{"formula": "BeLiAs", "sg": "P4/nmm, No. 129", "lab value": "volume = 14.57 Å³/atom (diffraction)", "xc": "r2SCANh", "volume [Å³/atom]": 14.4}
{"formula": "ZrTe", "sg": "P-6m2, No. 187", "lab value": "volume = 23.68 Å³/atom (diffraction)", "xc": "r²SCAN", "volume [Å³/atom]": 24.4}
{"formula": "GaPdSr2", "sg": "R3m, No. 160", "xc": "rev-vdW-DF2", "volume [Å³/atom]": 33.1}
{"formula": "SnZr2Si3", "sg": "C2221, No. 20", "xc": "r²SCAN", "volume [Å³/atom]": 18.2}
{"formula": "GaZn2CuS4", "sg": "I-42m, No. 121", "lab value": "volume = 19.03 Å³/atom (299 K, diffraction)", "xc": "r2SCANh", "volume [Å³/atom]": 19.1}
{"formula": "TaGa3", "sg": "I4/mmm", "lab value": "volume = 16.05 Å³/atom (diffraction)", "xc": "r²SCAN", "volume [Å³/atom]": 15.6}
{"formula": "NaInW2O8", "sg": "P2/c", "lab value": "volume = 12.27 Å³/atom (diffraction)", "xc": "PBE0", "volume [Å³/atom]": 12.4}
{"formula": "Sc2Ba3F12", "sg": "P4/mbm, No. 127", "xc": "r²SCAN", "volume [Å³/atom]": 14.8}
{"formula": "Cu4KAs2", "sg": "R-3m, No. 166", "xc": "rev-vdW-DF2", "volume [Å³/atom]": 17.9}
{"formula": "In5CsS8", "sg": "C2/m, No. 12", "xc": "r²SCAN", "volume [Å³/atom]": 24.4}
{"formula": "Li2Tl", "sg": "Cmcm", "xc": "r²SCAN", "volume [Å³/atom]": 18.9}
{"formula": "NiCsAsO4", "sg": "R-3, No. 148", "xc": "r2SCAN+U", "volume [Å³/atom]": 16.5}
{"formula": "SrZnOTe", "sg": "Cmcm", "xc": "r²SCAN", "volume [Å³/atom]": 21.9}
{"formula": "Hg2NaO2I", "sg": "P6222, No. 180", "lab value": "volume = 21.50 Å³/atom (diffraction)", "xc": "r2SCAN+rVV10", "volume [Å³/atom]": 21.2}
{"formula": "Y3Se4", "sg": "Cmmm, No. 65", "xc": "r²SCAN", "volume [Å³/atom]": 27.0}
{"formula": "CsScW2O8", "sg": "P-3m1", "xc": "r²SCAN", "volume [Å³/atom]": 20.1}